Computed values

Compound, Symmetry, Case, Method, Remark, Result, observed
Ga2TeSe, R3m, -, HSE06@PBE, -, theoretical band gap Eg 0.68 eV, "GaTe0.5Se0.5 (alloy, monoclinic, C2/m): band gap 1.8 eV (nanostructure, photoluminescence)"
BaMnGe, P4/nmm, "(100) surface, 9.9 Å film", DFT (LDA), doubtful: this method may have relaxed the cell to another structure than the given one, total magnetic moment per atom 0.32 Bohr magnetons per atom, -
HgZn₂SeTe₂(100), Imm2, 4.3-Å-thick slab, HSE06@PBE, -, theoretical band gap Eg 2.39 eV, -
ordered Ge₀.₂₅Si₀.₇₅, P3m1, -, DFT (LDA), -, theoretical largest Eg near the Fermi energy 0.281 eV; theoretical gap between the highest occupied and lowest unoccupied levels 0.281 eV, -
ordered BiSbSe₀.₅Te₂.₅, Pm, "2D slab, 3-layer", r²SCAN+D3(BJ), -, cleaving energy 0.30 J/m^2, -
ordered Zr₀.₅Ti₀.₅N(11-20), R-3m, 9.3-Å-thick slab, DFT-PBEsol, doubtful, density of states N(E) averaged over approximately EF ± 0.2 eV 0.348 states/eV per atom, -
MgP₂O₆, C2/m, -, DFT (LDA), -, theoretical band gap Eg 5.10 eV, -
ordered BaTe₀.₅S₀.₅, P4/mmm, -, DFT-PBEsol, -, static k value 26.4, -
vacancy-ordered double perovskite Rb₂PdCl₆(111), Fm-3m, 22.7-Å-thick slab, PET-OMAD-S (machine-learned potential), -, specific surface energy 0.07 J/m^2, -
TaNbVN3, P3m1, "neutral Ta-on-V antisite, 24-atom cell", DFT-PBE, -, density of states N(E) averaged over approximately EF ± 0.4 eV 0.127 states/eV per atom, -
YbC₆, P6₃/mmc, "neutral missing C atom, simulation box of 56 atoms", DFT-PBEsol, doubtful, density of states N(E) averaged over approximately EF ± 0.4 eV 0.412 states/eV per atom, -
ordered ZnS₀.₆Se₀.₄(11-20), R3m, 5.8-Å-thick slab, PET-OMat-S (machine-learned potential), -, specific surface energy 0.36 J/m^2, -
ZrNb₃C₂N₂, P3m1, -, PET-OMat-S (machine-learned potential), -, Voigt–Reuss–Hill shear modulus 133.7 GPa; Young's modulus (Voigt–Reuss–Hill average) 343.9 GPa; C11 472.9 GPa; C12 150.7 GPa; C13 164.6 GPa; C33 507.1 GPa, -
PbBi₂ZrO₆, R3, "neutral missing Bi atom (site 1 of 2), vs. pure elements, 30 atoms/cell", DFT (LDA), -, formation energy 3.52 eV, -
ordered In₀.₅Sc₀.₅N(010), Pna2₁, 7.0-Å-thick slab, DFT-PBEsol, -, E_vac − E_CBM 2.91 eV, -
ordered Si₀.₅Ge₀.₅, P3m1, -, DFT-PBE, -, lattice parameter along the a axis 3.952 angstrom; unit-cell edge length c 12.94 angstrom, -
ordered Al₀.₅Ga₀.₅P, P-4m2, -, DFT-PBE, -, lattice parameter along the a axis 3.895 angstrom; unit-cell edge length c 5.502 angstrom, -
CdBrCl, Cm, -, PBEsol+D3(BJ), doubtful: it includes the strain energy of another functional's geometry, ΔE_mix vs. R-3m CdCl₂ and R-3m CdBr₂ 2.894 meV/atom, -
Mg₃Cd₂BeZn₂S₈, Cmm2, -, DFT-r2SCAN, -, CBM effective mass 0.24 m₀, -
CaBe₂CS(11-20), P3m1, 6.9-Å-thick slab, GLLB-SC, -, theoretical minimum direct energy gap 4.038 eV, -
VNiSi, F-43m, "neutral vanadium-on-Ni antisite, simulation box of 24 atoms", DFT-PBE, doubtful, density of states N(E) averaged over approximately EF ± 0.4 eV 0.701 states/eV per atom; spin polarization ratio near the Fermi energy 41.01 %, -
MgZrRuIn(110), P4mm, 6.9-Å-thick slab, PET-OMat-S (machine-learned potential), -, specific surface energy 1.28 J/m^2, -
Sn, I4/mmm, -, DFT-PBEsol, -, Voigt–Reuss–Hill shear modulus 12.96 GPa; Young's modulus (Voigt–Reuss–Hill average) 34.36 GPa; C11 45.75 GPa; C12 23.25 GPa; C13 25.20 GPa; C33 59.28 GPa, "Sn (β, I41/amd): shear modulus 18.4 GPa (293 K), Young's modulus 50 GPa (298 K)"
half-Heusler ScNiSb, -, -, DFT-PBE, -, theoretical largest Eg near the Fermi energy 0.268 eV; theoretical gap between the highest occupied and lowest unoccupied levels 0.268 eV, band gap 0.38 eV (Arrhenius fit of resistivity)